Computed values

tetragonal WS$_3$ [P-42$_1$m] was studied in HSE06, where its calculated band gap equals 1.38 eV. trigonal AlGaScN$_3$ [P3m1] was studied in PBEsol, where its elastic constant C33 equals 505.0 GPa, its elastic constant C44 equals 118.3 GPa and its hole mass (harmonic mean over directions) equals 0.682 m_e. Within r2SCAN, RuNiCuAl3 [Cmcm] is found to have a lattice constant a of 4.218 Å, a lattice constant b of 8.594 Å, a lattice constant c of 8.547 Å, a density of 6.522 g/cm³ and a mean distance to the nearest neighbour of 2.467 Å. Measurements on NiNa2O2 (Cmc21) find a volume of 11.84 Å³/atom (diffraction). orthorhombic NiNa$_2$O$_2$ [Immm] was studied in SevenNet-l3i5 (machine-learned potential), where its volume equals 12.8 Å³ per atom. A sheet of Bi2Te3 (-1% biaxial strain in its plane) was studied in HSE06@PBE, where its calculated band gap equals 1.47 eV. tetragonal SnRuSr$_2$O$_6$ [P4/mmm] was studied in PBE (remark: doubtful), where its magnetic moment equals 0.15 μB per atom. Within PBEsol, Zr3MoN4 [Cmmm] is found to have a lattice constant a of 6.297 Å, a lattice constant b of 8.973 Å, a lattice constant c of 3.193 Å, a density of 7.837 g/cm³, a mean distance to the nearest neighbour of 2.236 Å and a shortest distance from Zr to its first shell of neighbours of 2.225 Å. When GeBi2Te4 (R-3m) is measured, the formation enthalpy is -149.8 kJ/mol (298 K, EMF). Within rev-vdW-DF2, GeBi2Te4 [I-4m2] is found to have a formation energy of -0.07 eV per atom. Within WC, tetragonal Al$_5$Cu$_2$Ni$_3$ [P4/mmm] (uniaxial strain ∥ [110]: +3%) (remark: doubtful: the k-mesh, or the interpolation on it, may be too coarse) is found to have a density of states within about 0.2 eV of the Fermi level of 0.269 states/eV per atom. Within r2SCAN, monoclinic InTlMg$_{10}$ [C2] (-1.2% (001) biaxial strain) is found to have a density of states within about 0.4 eV of the Fermi level of 0.357 states/eV per atom, an energy relative to the unstrained cell of 1.536 meV/atom and a mean in-plane stress, positive in tension of -0.912 GPa. tetragonal WVO$_5$ [I4mm] was studied in r2SCAN, where its volume equals 16.4 Å³ per atom. Measurements on TiBaO3 (Pm-3m) at ambient pressure find a volume of 12.86 Å³/atom (diffraction). cubic TiBaO$_3$ (pressure: 2 GPa) was studied in rigid-ion Morse (force field), where its volume equals 12.7 Å³ per atom. Within EAM (force field), NiAl2 [P-3m1] (-0.8% uniaxial strain along [0001]) is found to have a lowest optical phonon at the zone centre (negative if imaginary) of 158.7 cm⁻¹. Within AM05, monoclinic GeSi$_3$C$_6$ [Cm] is found to have a density of states within about 0.2 eV of the Fermi level of 0.162 states/eV per atom. orthorhombic AuLiO [Fddd] (uniaxial strain ∥ [100]: -1.5%) was studied in optB88-vdW (remark: doubtful: it relaxed to a cell whose proportions differ from the given one's by over 8%), where its volume equals 13.0 Å³ per atom. Within PBEsol, NiTiGe half-Heusler is found to have a static dielectric constant of 27.8. As measured, unstrained HfSiO4 (hafnon (zircon type), I41/amd) has a density of 6.97 g/cm³. orthorhombic HfSiO$_4$ [Ima2] (uniaxial strain ∥ [100]: +1%) was studied in PBE, where its lattice constant a equals 5.644 Å, its lattice constant b equals 10.03 Å, its lattice constant c equals 10.83 Å, its density equals 2.931 g/cm³, its mean distance to the nearest neighbour equals 1.730 Å and its shortest distance from Hf to its first shell of neighbours equals 1.919 Å. Within PBEsol, tetragonal AgTe$_2$Se [I4/mmm] (uniaxial strain ∥ [001]: -3%) is found to have a volume of 24.6 Å³ per atom. Within PBEsol, orthorhombic V$_3$HfO$_8$ [Pmmm] (cell parameters taken from TiV$_3$O$_8$) is found to have a mean distance to the nearest neighbour of 1.893 Å and a mean distance from the Hf site to its 6 nearest neighbours of 1.988 Å. Within PBE, trigonal GaInAs$_2$ [P3m1] (remark: without LO-TO splitting) is found to have a highest zone-center phonon of 232 cm⁻¹. Within PBE, Pt2TaSi [Pmc21] (+1.5% uniaxial strain along [001], other dimensions held) is found to have a density of states within about 0.2 eV of the Fermi level of 0.512 states/eV per atom, an energy relative to the unstrained cell of 1.988 meV/atom and a uniaxial stress, positive in tension of 2.479 GPa. Within PBEsol, hexagonal Al$_2$ZnGeO$_6$ [P-6m2] is found to have a volume of 10.4 Å³ per atom. An ultrathin sheet of ScSbSe$_2$Te$_2$ was studied in PBE, where its calculated band gap equals 0.00 eV. Within PBEsol, rhombohedral Au$_2$Sr$_3$ [R-3] (+3.38% shear deformation between [0001] and [11-20]) is found to have a density of states within about 0.4 eV of the Fermi level of 0.633 states/eV per atom, an energy relative to the unstrained cell of 1.671 meV/atom and a shear stress of 0.504 GPa.